r2SCAN meta-GGA gives Lu₂ScF₉ (R3̄) a ρ_calc of 5.938 g cm⁻³, an average nearest-neighbour interatomic distance of 2.141 Å, a cell length a of 6.605 Å, a unit-cell parameter c of 12.57 Å, an average distance from Lu to its 8 nearest neighbors of 2.235 Å and an average distance from Sc to its 8 nearest neighbors of 2.166 Å.

r2SCAN meta-GGA predicts that Cu₃In₂ (P3̄m1) has a ρ_calc of 8.399 g cm⁻³, an average nearest-neighbour interatomic distance of 2.560 Å, a cell length a of 4.217 Å, a unit-cell parameter c of 5.397 Å and a mean first-shell distance ⟨R⟩ for the Cu site of 2.658 Å.

r2SCAN meta-GGA predicts that Ga3P2N (P3m1) has a ρ_calc of 4.589 g cm⁻³, an average nearest-neighbour interatomic distance of 2.156 Å, a cell length a of 3.648 Å, a unit-cell parameter c of 8.951 Å and a N-site bond length averaged over the 4 nearest neighbours of 2.119 Å.

r2SCAN meta-GGA gives double perovskite Ba₂ScNbO₆ (Fm3̄m) a ρ_calc of 6.041 g cm⁻³, an average nearest-neighbour interatomic distance of 2.195 Å, a cell length a of 8.238 Å and a Sc-site bond length averaged over the 6 nearest neighbours of 2.119 Å. When Ba2ScNbO6 (Fm-3m) is measured, a = 8.234 Å (X-ray powder diffraction).

DFT (PBEsol) predicts that Hg₄SSe₂Te (Cmmm) has a ρ_calc of 10.03 g cm⁻³, an average nearest-neighbour interatomic distance of 2.805 Å, a cell length a of 8.136 Å, a b of 11.42 Å, a unit-cell parameter c of 3.992 Å and a Hg-site bond length averaged over the 6 nearest neighbours of 2.853 Å.

r2SCAN meta-GGA predicts that Cs2TiCl6 (Fm-3m) has a ρ_calc of 3.160 g cm⁻³, an average nearest-neighbour interatomic distance of 2.646 Å, a cell length a of 10.34 Å and an average distance from Cs to its 12 nearest neighbors of 3.664 Å. As measured, it has a density of 3.28 g/cm³ (298 K) and a = 10.24 Å.

r2SCAN meta-GGA predicts that Ba₄CaTe₅ (R3̄m) has a ρ_calc of 4.902 g cm⁻³, an average nearest-neighbour interatomic distance of 3.445 Å, a cell length a of 4.895 Å, a unit-cell parameter c of 60.11 Å and a Ca-site bond length averaged over the 6 nearest neighbours of 3.299 Å.

DFT (PBEsol) gives Mg₂Ni₄AsP₃ (Amm2) a ρ_calc of 5.504 g cm⁻³, an average nearest-neighbour interatomic distance of 2.352 Å, a cell length a of 5.659 Å, a b of 5.352 Å, a unit-cell parameter c of 8.988 Å and an average distance from P to its 5 nearest neighbors of 2.218 Å.

r2SCAN meta-GGA gives TaNbRh₂In (Cmcm) a ρ_calc of 11.67 g cm⁻³, an average nearest-neighbour interatomic distance of 2.709 Å, a cell length a of 4.489 Å, a b of 16.79 Å, a unit-cell parameter c of 4.489 Å and an average distance from Ta to its 14 nearest neighbors of 2.959 Å.

r2SCAN meta-GGA predicts that CaMgSi₂N₄ (I4̄) has a ρ_calc of 3.250 g cm⁻³, an average nearest-neighbour interatomic distance of 1.876 Å, a cell length a of 4.972 Å, a unit-cell parameter c of 7.301 Å and a Mg-site bond length averaged over the 4 nearest neighbours of 2.200 Å.

r2SCAN meta-GGA predicts that SnSi₇ (R3) has a ρ_calc of 3.320 g cm⁻³, an average nearest-neighbour interatomic distance of 2.371 Å, a cell length a of 9.697 Å, a unit-cell parameter c of 5.810 Å and a Sn-site bond length averaged over the 4 nearest neighbours of 2.602 Å.

r2SCAN meta-GGA predicts that CuAl4Si (I41/amd) has a ρ_calc of 3.284 g cm⁻³, an average nearest-neighbour interatomic distance of 2.507 Å, a cell length a of 5.889 Å, a unit-cell parameter c of 11.64 Å and a Cu-site bond length averaged over the 8 nearest neighbours of 2.489 Å.